Calculated properties

PtFeCo₃Ni₃ (P4mm), -1% biaxial strain in the (001) plane
functional: GGA-PBE
lattice constant a: 3.558 Å
lattice constant c: 7.309 Å
density: 10.83 g/cm³
mean distance to the nearest neighbour: 2.507 Å
shortest distance from Ni to its first shell of neighbours: 2.498 Å
longest distance from Ni to its first shell of neighbours: 2.618 Å

VWC (Pmn2₁), +1.6% uniaxial strain along [100]
functional: GGA-PBE
lattice constant a: 3.006 Å
lattice constant b: 5.147 Å
lattice constant c: 4.597 Å
density: 11.52 g/cm³
mean distance to the nearest neighbour: 2.059 Å
shortest distance from V to its first shell of neighbours: 2.027 Å

ordered Hf₀.₅Zr₀.₅O₂ (Pc), -2.4% uniaxial strain along [001]
functional: GGA-PBEsol
lattice constant a: 5.081 Å
lattice constant b: 5.075 Å
lattice constant c: 5.114 Å
density: 8.404 g/cm³
mean distance to the nearest neighbour: 2.065 Å
shortest distance from O to its first shell of neighbours: 2.035 Å

Hf2ZrNbS8 (P-3m1), -1% biaxial strain in the (0001) plane
functional: PBE+D3(BJ)
lattice constant a: 3.505 Å
lattice constant c: 23.00 Å
density: 5.411 g/cm³
mean distance to the nearest neighbour: 2.517 Å
shortest distance from Zr to its first shell of neighbours: 2.532 Å
longest distance from Zr to its first shell of neighbours: 2.532 Å

Mg₃SSe₂ (P3m1), -1.5% uniaxial strain along [11-20]
functional: GGA-PBE
lattice constant a: 4.169 Å
lattice constant c: 10.25 Å
density: 2.862 g/cm³
mean distance to the nearest neighbour: 2.521 Å
shortest distance from Mg to its first shell of neighbours: 2.464 Å
longest distance from Mg to its first shell of neighbours: 2.592 Å

WTiO₄ (Cmmm), +1% biaxial strain in the (010) plane
functional: r²SCAN
lattice constant a: 6.687 Å
lattice constant b: 6.824 Å
lattice constant c: 2.883 Å
density: 7.465 g/cm³
mean distance to the nearest neighbour: 1.982 Å
shortest distance from O to its first shell of neighbours: 1.970 Å

LuGaSn (Imma)
functional: GGA-PBE
lattice constant a: 5.267 Å
lattice constant b: 6.693 Å
lattice constant c: 7.934 Å
density: 8.631 g/cm³
mean distance to the nearest neighbour: 2.889 Å
shortest distance from Sn to its first shell of neighbours: 2.910 Å

ordered In₀.₆₂₅Ga₀.₃₇₅N (P4̄), +0.5% biaxial strain in the (001) plane
functional: GGA-PBE
lattice constant a: 4.897 Å
lattice constant c: 9.600 Å
density: 6.459 g/cm³
mean distance to the nearest neighbour: 2.048 Å
shortest distance from In to its first shell of neighbours: 2.166 Å
longest distance from In to its first shell of neighbours: 2.192 Å

ordered CdSe₀.₅S₀.₅ (P4̄m2), +1.5% biaxial strain in the (001) plane
functional: GGA-PBE
lattice constant a: 4.341 Å
lattice constant c: 5.922 Å
density: 4.997 g/cm³
mean distance to the nearest neighbour: 2.608 Å
shortest distance from Se to its first shell of neighbours: 2.669 Å
longest distance from Se to its first shell of neighbours: 2.669 Å

CoNiSi₂ (Pmn2₁), +1% biaxial strain in the (100) plane
functional: GGA-PBE
lattice constant a: 3.104 Å
lattice constant b: 5.274 Å
lattice constant c: 5.859 Å
density: 6.017 g/cm³
mean distance to the nearest neighbour: 2.284 Å
shortest distance from Co to its first shell of neighbours: 2.298 Å

Li2NaAs (Fm-3m)
functional: DFT-LDA
lattice constant a: 6.270 Å
density: 3.012 g/cm³
mean distance to the nearest neighbour: 2.715 Å

ZrTe2, sheet
functional: GGA-PBEsol
lattice constant a: 3.866 Å
mean distance to the nearest neighbour: 2.877 Å
height between the outermost atoms: 3.630 Å
shortest distance from Te to its first shell of neighbours: 2.877 Å
longest distance from Te to its first shell of neighbours: 2.877 Å

ordered Mo₀.₅W₀.₅N (P6̄m2), P-6m2 order with 12% unlike pairs
functional: GGA-PBE
lattice constant a: 2.856 Å
lattice constant c: 11.48 Å
density: 12.61 g/cm³
mean distance to the nearest neighbour: 2.175 Å

ordered Sn₀.₅Ge₁.₅SiN₄ (Pm), +0.8% biaxial strain in the (001) plane
functional: GGA-PBEsol
lattice constant a: 8.007 Å
lattice constant b: 3.102 Å
lattice constant c: 8.056 Å
density: 4.819 g/cm³
mean distance to the nearest neighbour: 1.804 Å
shortest distance from Si to its first shell of neighbours: 1.744 Å

ordered MoSe₁.₅Te₀.₅ (P3m1)
functional: PBE+D3(BJ)
lattice constant a: 3.331 Å
lattice constant c: 12.96 Å
density: 7.416 g/cm³
mean distance to the nearest neighbour: 2.562 Å
shortest distance from Te to its first shell of neighbours: 2.703 Å
longest distance from Te to its first shell of neighbours: 2.703 Å

BaCrSb₂ (I4/mmm), at 3 GPa
functional: GGA-PBEsol
lattice constant a: 4.241 Å
lattice constant c: 24.11 Å
density: 6.628 g/cm³
mean distance to the nearest neighbour: 2.936 Å
shortest distance from Ba to its first shell of neighbours: 3.411 Å
longest distance from Ba to its first shell of neighbours: 4.241 Å

RuNiCuAl₃ (Cmcm)
functional: r²SCAN
lattice constant a: 4.218 Å
lattice constant b: 8.594 Å
lattice constant c: 8.547 Å
density: 6.522 g/cm³
mean distance to the nearest neighbour: 2.467 Å

BaSrIn₂O₅ (Cc)
functional: GGA-PBE
lattice constant a: 17.36 Å
lattice constant b: 6.175 Å
lattice constant c: 5.979 Å
density: 5.875 g/cm³
mean distance to the nearest neighbour: 2.212 Å
β of the conventional cell: 109.5 °

HInO₂ (Pa3̄)
functional: GGA-PBEsol
lattice constant a: 5.321 Å
density: 6.518 g/cm³
mean distance to the nearest neighbour: 1.457 Å
experiment: a = 5.315 Å (powder, X-ray diffraction); HInO2 (Pmn21): density = 6.25 g/cm³ (X-ray density)

CaCdS2O8 (Amm2), +2.4% uniaxial strain along [100]
functional: GGA-PBEsol
lattice constant a: 7.095 Å
lattice constant b: 6.899 Å
lattice constant c: 6.159 Å
density: 3.796 g/cm³
mean distance to the nearest neighbour: 1.635 Å
shortest distance from O to its first shell of neighbours: 1.483 Å

In2GaAlO6 (R3)
functional: GGA-PBEsol
lattice constant a: 5.177 Å
lattice constant c: 14.05 Å
density: 6.451 g/cm³
mean distance to the nearest neighbour: 1.964 Å
shortest distance from O to its first shell of neighbours: 1.903 Å
longest distance from O to its first shell of neighbours: 2.294 Å

WS₃ (Imma), +1% biaxial strain in the (010) plane
functional: GGA-PBEsol
lattice constant a: 6.778 Å
lattice constant b: 8.106 Å
lattice constant c: 5.556 Å
density: 6.092 g/cm³
mean distance to the nearest neighbour: 2.293 Å
shortest distance from W to its first shell of neighbours: 2.331 Å

LiAgCo₂O₄ (P6₃/mmc)
functional: PBE+U
lattice constant a: 2.895 Å
lattice constant c: 23.31 Å

ordered Sc₀.₁₂₅Ga₀.₅Al₀.₃₇₅N (Pm), -2% uniaxial strain along [100]
functional: r²SCAN
lattice constant a: 5.416 Å
lattice constant b: 3.213 Å
lattice constant c: 10.39 Å
density: 4.747 g/cm³
mean distance to the nearest neighbour: 1.916 Å
shortest distance from Sc to its first shell of neighbours: 2.011 Å

Y₅Si₃ (P6₃/mcm), -1% uniaxial strain along [0001]
functional: r²SCAN
lattice constant a: 8.467 Å
lattice constant c: 6.334 Å
density: 4.466 g/cm³
mean distance to the nearest neighbour: 2.945 Å
shortest distance from Y to its first shell of neighbours: 2.910 Å
longest distance from Y to its first shell of neighbours: 3.780 Å
experiment: unstrained Y5Si3 (Mn5Si3 type, P63/mcm): a = 8.403, c = 6.303 Å; unstrained Y5Si3 (P63/mcm): density = 4.514 g/cm³ (X-ray)

Fe₂RhCo (P4/mmm)
functional: GGA-PBEsol
lattice constant a: 2.885 Å
lattice constant c: 5.815 Å
density: 9.381 g/cm³
mean distance to the nearest neighbour: 2.477 Å
shortest distance from Rh to its first shell of neighbours: 2.566 Å
longest distance from Rh to its first shell of neighbours: 2.908 Å

Li₂Ag₄O₃ (P3̄m1), at 2 GPa
functional: GGA-PBEsol
lattice constant a: 3.047 Å
lattice constant c: 13.62 Å
density: 7.482 g/cm³
mean distance to the nearest neighbour: 2.149 Å
shortest distance from Li to its first shell of neighbours: 1.895 Å
longest distance from Li to its first shell of neighbours: 1.895 Å

LiFeVO₄ (Cmcm)
functional: PBE+U
lattice constant a: 5.859 Å
lattice constant b: 8.676 Å
lattice constant c: 6.345 Å

Ge₂InGaTe₅ (P3m1), +2% biaxial strain in the (0001) plane
functional: rev-vdW-DF2
lattice constant a: 4.285 Å
lattice constant c: 16.21 Å
density: 6.234 g/cm³
mean distance to the nearest neighbour: 2.911 Å
shortest distance from Ge to its first shell of neighbours: 2.928 Å
longest distance from Ge to its first shell of neighbours: 3.043 Å

NiCuZn₂ (Pmmm)
functional: GGA-PBE
lattice constant a: 2.698 Å
lattice constant b: 3.424 Å
lattice constant c: 5.434 Å
density: 8.370 g/cm³
mean distance to the nearest neighbour: 2.557 Å
shortest distance from Cu to its first shell of neighbours: 2.591 Å

Ta₂TiC₃ (C2/m)
functional: GGA-PBEsol
lattice constant a: 13.56 Å
lattice constant b: 3.112 Å
lattice constant c: 6.219 Å
density: 11.59 g/cm³
mean distance to the nearest neighbour: 2.178 Å
β of the conventional cell: 103.3 °

Ga8SeS7 (P3m1), at 1 GPa
functional: PBE+D3(BJ)
lattice constant a: 3.591 Å
lattice constant c: 30.42 Å
density: 4.211 g/cm³
mean distance to the nearest neighbour: 2.349 Å
shortest distance from Ga to its first shell of neighbours: 2.338 Å
longest distance from Ga to its first shell of neighbours: 2.438 Å